First-principles data

* monoclinic RbInP [#12], (010) facet, thickness t = 10.4 Å: optB88-vdW IP 2.87 eV
* 3R-tungsten disulfide [#160], sheet, 2 ML: HSEsol (remark: doubtful) IP 5.75 eV; vs measured: WS2 (R3m): ionisation energy 5.74 eV (film, 1 layer)